cubic Laves phase Al$_{2}$Lu by revTPSS => atomic volume 17.4 Å^3/atom
rhombohedral GaIn$_{3}$N$_{4}$ in No. 160 by r²SCAN => atomic volume 14.5 Å^3/atom
monoclinic AlGa$_{3}$O$_{6}$ in No. 8 by MACE-MPA-0 (machine-learned potential) => atomic volume 10.5 Å^3/atom
orthorhombic lutetium niobate in No. 26 by GGA-PBE => atomic volume 12.2 Å^3/atom
cubic Cu$_{2}$F$_{6}$LiSc in No. 225, at 6 GPa by DFT-LDA => atomic volume 10.4 Å^3/atom
monoclinic SiSn in No. 8 by GFN1-xTB (tight binding) => atomic volume 26.8 Å^3/atom
orthorhombic PbSSeSn in No. 25 by GGA-PBE => atomic volume 27.7 Å^3/atom
hexagonal Sb$_{4}$Sn$_{3}$ in No. 176 by PET-MAD-S 1.6 (machine-learned potential) => atomic volume 39.4 Å^3/atom
orthorhombic AsGa$_{3}$P$_{2}$ in No. 22 by GGA-PBE => atomic volume 21.8 Å^3/atom
orthorhombic NiPtS$_{2}$ in No. 47, +3% isotropic strain within the (001) plane by SevenNet-l3i5 (machine-learned potential) => atomic volume 18.1 Å^3/atom
AlB2-type tungsten diboride by r²SCAN => atomic volume 8.8 Å^3/atom; vs observed: volume 8.03 Å³/atom (diffraction)
cubic indium(III) fluoride in No. 221 by PET-MAD-S 1.6 (machine-learned potential) => atomic volume 17.6 Å^3/atom; vs observed: InF3 (R-3c): volume 15.19 Å³/atom (diffraction)
rhombohedral gallium(II) sulfide in No. 166, -1% axial strain in the [1-100] direction by PET-MAD-S 1.6+D3(BJ) (machine-learned potential) => atomic volume 21.3 Å^3/atom; vs observed: unstrained GaS (P63/mmc): volume 21.57 Å³/atom (diffraction)
tetragonal Al$_{2}$Ru in No. 123 by MS2 => atomic volume 16.7 Å^3/atom
TmEr4Ni2Sn in No. 140 by GGA-PBE => atomic volume 23.8 Å^3/atom
monoclinic MoSnTe$_{4}$ in No. 10 by PET-OMAD-S (machine-learned potential) => atomic volume 27.6 Å^3/atom